First-principles data

Q: What does r2SCAN+rVV10 give for monoclinic GaPSe₂S₂ in C2?
A: The average volume per atom is 24.0 Å3/atom.

Measurements on AgP2 (P21/c) find a volume of 18.76 Å³/atom (diffraction).
Q: What does DFT (r2SCAN) give for monoclinic silver phosphide AgP₂ in C2/m?
A: The average volume per atom is 18.2 Å3/atom.

Task: estimate the DFT (r2SCAN) result for orthorhombic strontium beryllium oxide Sr₂BeO₃ in Cmce.
Answer: average volume per atom 13.2 Å3/atom

Q: What does r2SCAN+rVV10 give for beta-Hg2MoO4 in P21/c?
A: The average volume per atom is 17.4 Å3/atom.

Q: What does r2SCAN+rVV10 give for RbCeMnTe3 in Cmcm?
A: The average volume per atom is 36.3 Å3/atom.

Task: estimate the r2SCAN+U+rVV10 result for trigonal thallium manganese tin bromide Tl₃Mn₂SnBr₉ in P3̄m1.
Answer: average volume per atom 32.3 Å3/atom

Q: What does r2SCAN+rVV10 give for rhombohedral TiNb₂Te₄Se₂ in R3m?
A: The average volume per atom is 25.7 Å3/atom.

Task: estimate the r2SCAN+rVV10 result for orthorhombic sodium lithium mercury bromide Na₂LiHgBr₅ in Cmc2₁.
Answer: average volume per atom 26.6 Å3/atom

Q: What does r2SCAN+rVV10 give for orthorhombic strontium niobium arsenide Sr₃NbAs₄ in Pnma?
A: The average volume per atom is 27.9 Å3/atom.

In the lab, MnB (Pnma) shows a volume of 8.59 Å³/atom (300 K, diffraction).
Task: estimate the DFT (r2SCAN) result for FeB-type MnB in Pnma.
Answer: average volume per atom 8.3 Å3/atom

Task: estimate the DFT (r2SCAN) result for orthorhombic rubidium platinum neptunium sulfide RbPtNp₂S₄ in Cmcm.
Answer: average volume per atom 24.6 Å3/atom

Task: estimate the DFT (r2SCAN) result for tetragonal La-Ni-Al compound LaNi₄Al₈ in I4/mmm.
Answer: average volume per atom 14.7 Å3/atom